Within PET-OMat-S (machine-learned potential), GeSc₂S₄ in I-4m2 is found to have a volume of 20.9 Å³/atom. HfZrS₃Se in P3m1 (+3.6% biaxial strain in the (0001) plane) was studied in MACE-MPA-0+D3(BJ) (machine-learned potential), where its volume equals 23.7 Å³/atom. Within DFT (PBE), Li₂CdSiO₄ in C222₁ (+0.5% uniaxial strain along [001]) is found to have a mean electron mass of 0.48 m_e. InGa₅N₆ in P3m1 was studied in PBE0@PBE, where its calculated band gap equals 2.61 eV. Within DFT (PBEsol), In₄AlPSb₄ in P4mm is found to have a density of states within about 0.2 eV of the Fermi level of 0.449 states/eV per atom. Within WC, AgCu4NiSn2 in R3m (at 4 GPa) is found to have a volume of 14.0 Å³/atom. Within WC, KLaTi₂O₆ in Amm2 (on the lattice of KLaZr2O6) is found to have a mean electron mass of 1.89 m_e. A 2D slab of CdBi₂Se₄ was studied in DFT (PBEsol), where its ionization energy equals 5.72 eV. ordered NbAs₀.₅P₀.₅ in Imm2 (+1% biaxial strain in the (001) plane) was studied in PET-OMAD-S (machine-learned potential), where its lowest optical phonon at the zone centre (negative if imaginary) equals 147.9 cm⁻¹. ThCr₂B₆ in Immm was studied in r2SCAN meta-GGA, where its energy of formation equals -0.56 eV/atom. When Zn3P2 (P42/nmc) is measured, the volume is 18.59 Å³/atom (diffraction). Zn3P2 in P-3m1 was studied in r2SCAN meta-GGA, where its volume equals 16.6 Å³/atom. Within DFT (PBEsol), MgZn5O6 in C222 (+1.5% uniaxial strain along [001]) is found to have a hole mass (harmonic mean over directions) of 0.513 m_e, an energy relative to the unstrained cell of 0.453 meV/atom and a uniaxial stress, positive in tension of 0.874 GPa. beta-Ge₃N₄ in P6₃/m was studied in HSE06 hybrid DFT, where its calculated smallest direct gap equals 3.724 eV. Within DFT (PBE), a sheet of TiSSe (on the lattice of MoSSe) is found to have a density of states within about 0.2 eV of the Fermi level of 0.374 states/eV per atom. hexagonal diamond Si in P63/mmc (+1% biaxial strain in the (10-10) plane, other dimensions held) was studied in SCC-DFTB (tight binding), where its lowest optical phonon at the zone centre (negative if imaginary) equals 127.9 cm⁻¹. ordered Ga₀.₈₇₅Al₀.₁₂₅As in Cm (+2% biaxial strain in the (100) plane) was studied in GFN1-xTB (tight binding), where its energy relative to the unstrained cell equals 6.495 meV/atom and its mean in-plane stress, positive in tension equals 2.173 GPa. Within PET-OMat-S (machine-learned potential), RuCu₃ in R-3m is found to have an energy of formation of 0.16 eV/atom. Within DFT (PBEsol), cubic perovskite BaPbO₃ is found to have an energy of formation of -1.77 eV/atom. zinc-blende GaSb in F-43m (+3% biaxial strain in the (001) plane) was studied in DFT (PBEsol), where its energy relative to the unstrained cell equals 11.74 meV/atom and its mean in-plane stress, positive in tension equals 2.281 GPa. Within r2SCAN+D3(BJ)-ATM, TiVO₄ in Pmn2₁ (remark: doubtful: it includes the strain energy of another functional's geometry) is found to have an energy relative to the I-4m2 structure of -22.73 meV/atom. Within PBE+D3(BJ), CdBr2 in P-3m1 is found to have a volume of 29.2 Å³/atom. Within DFT (PBE), ordered Ga₀.₅Al₁.₅O₃ in R-3 is found to have an energy of formation of -2.67 eV/atom. A 2D slab of CdF₂ was studied in DFT (PBE), where its calculated band gap equals 3.83 eV. Rb3PbMn2F9 in P4/mmm was studied in r2SCAN meta-GGA, where its largest spin moment on one atom equals 4.620 μB.